Calculated properties

When EuO (Fm-3m) is measured, the Debye temperature is 350 K (single crystal, from elastic constants, from ultrasonic elastic constants at 78 K). According to vdW-DF-cx, EuO [Fm-3m] has a longitudinal acoustic velocity (vL) of 4.75 km/s, a transverse sound velocity vt of 2.79 km/s and a Debye temperature of 366 K.
Experiment gives LiO3Ta (R3c) a longitudinal speed of sound of 6.16 km/s, a transverse speed of sound of 3.514 km/s (trigonal, 298 K, Hill average of single-crystal elastic constants) and a Debye temperature of 527.6 K (trigonal, 298 K, from elastic constants, Hill average of measured adiabatic single-crystal elastic constants). According to optB88-vdW, ferroelectric LiO3Ta [R3c] has a longitudinal acoustic velocity (vL) of 5.83 km/s, a transverse sound velocity vt of 3.48 km/s and a Debye temperature of 520 K.
In the lab, MnB2 (P6/mmm) shows a Debye temperature of 630 K (calorimetric, low temperature, acoustic modes only convention, low-temperature heat capacity). At the BEEF-vdW level, AlB2-type MnB2 [P6/mmm] shows a longitudinal acoustic velocity (vL) of 9.06 km/s, a transverse sound velocity vt of 5.53 km/s and a Debye temperature of 909 K.
In the lab, La3Se4 (I-43d) shows a Debye temperature of 195 K (calorimetric). According to AM05, Th3P4-type La3Se4 has a longitudinal acoustic velocity (vL) of 4.08 km/s, a transverse sound velocity vt of 2.15 km/s and a Debye temperature of 243 K.